Formula & Symmetry & System & Theory & Result & experimental value \\
\hline
Ca$_{3}$W$_{2}$N$_{6}$ & #139 & biaxially strained by -1.2% in the (001) plane & r²SCAN & cell parameter a 3.838 angstrom; lattice parameter c 19.86 angstrom; crystallographic density D$_{x}$ 6.492 g/cm3; mean NN distance 2.041 angstrom; minimum first-shell coordination distance d$_{min}$ of W 1.814 angstrom; maximum first-shell W–neighbour separation r$_{max}$ 1.966 angstrom & - \\
L12 ZrPt3 & Pm-3m & - & WC & lowest optical phonon frequency at Γ (imaginary shown as negative) 114.8 cm⁻¹ & - \\
TiVGe & #139 & - & MACE-MPA-0 (machine-learned potential) & G$_{H}$ 76.82 GPa; E$_{VRH}$ 197.1 GPa; single-crystal elastic constant C11 212.2 GPa; single-crystal elastic constant C12 150.5 GPa; single-crystal elastic constant C13 86.35 GPa; single-crystal elastic constant C33 290.1 GPa & - \\
AlSiS$_{3}$ & #162 & - & r2SCAN+D3(BJ) & mean atomic volume 19 Å³/atom & - \\
InAlP2 & P-4m2 & - & mBJ & calculated lowest direct bandgap 2.522 eV & In0.5Al0.5P (zincblende random alloy, F-43m): smallest direct gap = 2.6 eV (film, low-temperature optical absorption) \\
NaGaGeBrCl$_{5}$ & #1 & - & LDA & mean atomic volume 23 Å³/atom & - \\
TiMoN & P31m & - & GGA-PBEsol & single-crystal elastic constant C33 455.9 GPa; single-crystal elastic constant C44 151.3 GPa; Hill-averaged Poisson ratio 0.265; polycrystalline longitudinal elastic wave velocity v$_{l}$ 8.059 km s⁻¹; transverse sound velocity v$_{t}$ of the polycrystalline aggregate 4.559 km s⁻¹; θ$_{D}$ from the mean sound velocity 663.0 K & - \\
NaKInGaF$_{6}$ & #216 & +4.5% [001]/[110] shear strain & r²SCAN & E(ε) − E(0) 1.211 meV atom⁻¹; shear stress τ 0.650 GPa & - \\